| crystal | symmetry | case | method | remark | result | measured |
|---|---|---|---|---|---|---|
| ordered MoSe0.5Te1.5 | P-6m2, no. 187 | under biaxial strain of +1% in the (0001) plane | PBE0@PBE | - | calculated electronic band gap 1.35 eV | - |
| Er2Cr3Pd2 | Cmcm, no. 63 | - | DFT-PBE | - | unit-cell edge length a 4.289 angstrom; b 17.82 angstrom; c lattice constant 6.817 angstrom | - |
| CuO | P6_3mc, no. 186 | under an applied pressure of 2.5 GPa | DFT (LDA) | - | calculated electronic band gap 0.00 eV | - |
| ordered Ge0.5Si0.5O2 | Cmmm, no. 65 | +2% [001] uniaxial strain, lateral dimensions fixed | rigid-ion Morse (force field) | - | strain-induced change in total energy 6.047 meV per atom; applied uniaxial stress (σ > 0 for tension) 10.60 GPa | - |
| ZrSiO4 | I4_1/amd, no. 141 | uniaxial [110] strain of -1.5% | DFT-r2SCAN | without LO-TO splitting | highest-frequency Γ mode without LO–TO splitting 1015 cm⁻¹ | unstrained ZrSiO4 (zircon, tetragonal, I41/amd): highest zone-centre phonon = 1008 cm⁻¹ (Raman spectroscopy) |
| Ta2O5 | Pbam, no. 55 | - | DFT-PBEsol | - | unit-cell edge length a 5.703 angstrom; b 11.96 angstrom; c lattice constant 3.572 angstrom; ρ 6.024 g cm⁻³; mean NN distance 1.864 angstrom | Ta2O5 (L (β), orthorhombic, P21212): density = 8.31 g/cm³ (11-fold superstructure cell, X-ray density) |
| WMoS3Se | P3m1, no. 156 | under biaxial strain of +1.6% in the (0001) plane | PET-OMat-S+D3(BJ) (machine-learned potential) | - | atomic volume 18.5 Å³ per atom | - |
| Cs2CuScCl6 | P-3m1, no. 164 | under biaxial strain of -1% in the (11-20) plane | SevenNet-l3i5 (machine-learned potential) | - | strain-induced change in total energy -0.773 meV per atom; mean biaxial stress (tension positive) -0.402 GPa | - |
| cubic TaC | - | - | rev-vdW-DF2 | - | atomic volume 11.1 Å³ per atom | volume = 11.04 Å³/atom (diffraction) |
| SrAl2TiO6 | P-3m1 | - | MACE-MPA-0 (machine-learned potential) | - | formation energy -2.92 eV atom⁻¹ | - |
| ordered Sc0.6Al0.4N | C2/m, no. 12 | - | DFT-PBE | - | static dielectric constant ε_0 108.6 | - |
| ZrTaSiGe | Pmm2, no. 25 | - | AM05 | - | density of states within about 0.2 eV of the Fermi energy 0.440 states/eV per atom | - |